Computed values

When lanarkite-type Pb2O(SeO4) is calculated with DFT (r2SCAN), the r2SCAN E_g w/o SOC is 2.94 eV.

We ran DFT (r2SCAN) on C10H9BrRu (space group P21/m) and found that its r2SCAN E_g w/o SOC is 3.89 eV.

We ran DFT (r2SCAN) on the francium lithium actinium chloride Fr2LiAcCl6 (space group Fm-3m) and found that its r2SCAN E_g w/o SOC is 5.82 eV.

When MgGeO3 (space group Pbca) is calculated with DFT (r2SCAN), the r2SCAN E_g w/o SOC is 3.84 eV. Experiment gives it an optical gap of 5.68 eV (polycrystal, 295 K, diffuse reflectance).

When ScSeI (space group Pmmn) is calculated with DFT (r2SCAN), the r2SCAN E_g w/o SOC is 1.71 eV.

We ran DFT (r2SCAN) on RhAsO4 (space group I41md) and found that its r2SCAN E_g w/o SOC is 0.25 eV.

We ran DFT (r2SCAN) on LiAgBi2S4 (space group P2/m) and found that its r2SCAN E_g w/o SOC is 0.86 eV.

We ran DFT (r2SCAN) on C2H20CdN6O12S2 (space group P-1) and found that its r2SCAN E_g w/o SOC is 5.10 eV.